{"formula": "HfTi2B6 (hafnium titanium boride)", "sg": "No. 191", "xc": "OFR2", "volume [Å³ per atom]": 9.0}
{"formula": "Cu3Au-type TiIr3", "observed": "volume 14.21 Å³/atom (diffraction)", "xc": "GGA-PBEsol", "volume [Å³ per atom]": 14.1}